Simulation summary

## NaBiHf2O6 (space group P4mm, tetragonal)
DFT (PBEsol) results
volume: 14 Å³ per atom

## In2GaAlO6 (space group Cm, monoclinic), -3% uniaxial deformation along [010]
DFT (PBEsol) results
volume: 11 Å³ per atom

## Li2PbGeS4 (space group I-4, tetragonal), ε_biax = -2% in the (001) plane
DFT (PBEsol) results
volume: 23 Å³ per atom

## Al2Cu (space group I4/mmm, tetragonal)
EAM (force field) results
volume: 13 Å³ per atom
experimental value: Al2Cu (I4/mcm): volume = 14.96 Å³/atom (diffraction)

## Cd2ZnN2 (space group I4/mmm, tetragonal), -1.5% uniaxial deformation along [110]
DFT (PBEsol) results
volume: 14 Å³ per atom

## B2 RuZr
DFT (PBEsol) results
volume: 17 Å³ per atom
experimental value: volume = 17.21 Å³/atom (diffraction)

## MgSnO2 (space group Pmm2, orthorhombic), Pmm2 site ordering, fraction of unlike pairs = 75%
DFT-LDA results
volume: 16 Å³ per atom

## Ni3Sn2Sb2 (space group Cm), -1% biaxial strain in the (001) plane
SevenNet-0 (machine-learned potential) results
volume: 18 Å³ per atom

## strontium manganese trioxide (space group C222_1, orthorhombic)
DFT (PBEsol) results
remark: not the ground state
volume: 12 Å³ per atom
experimental value: SrMnO3 (P63/mmc): volume = 11.64 Å³/atom (diffraction)

## rutile FeF2 (space group P42/mnm)
DFT (PBE) results
volume: 12 Å³ per atom
experimental value: volume = 12.16 Å³/atom (diffraction)

## antimony tritelluride (space group R-3m, rhombohedral), ε_biax = -4.5% in the (0001) plane
PBE+D3(BJ) results
volume: 30 Å³ per atom
experimental value: unstrained Sb2Te3 (R-3m): volume = 31.24 Å³/atom (diffraction)

## TaSbSe5 (space group Pm), at 12 GPa
PET-OMat-S (machine-learned potential) results
volume: 22 Å³ per atom

## FeCoPtNi (space group Pmmm, orthorhombic)
DFT (PBEsol) results
volume: 12 Å³ per atom

## MoSiC2 (space group P3m1, trigonal), ε_biax = +1% in the (10-10) plane
DFT (PBEsol) results
volume: 12 Å³ per atom

## L10 NiFe (space group P4/mmm)
DFT (PBEsol) results
volume: 11 Å³ per atom
experimental value: volume = 11.49 Å³/atom (diffraction)

## Y2Sc3N5 (space group R-3m, rhombohedral), ε_biax = -0.5% in the (0001) plane
DFT-LDA results
volume: 12 Å³ per atom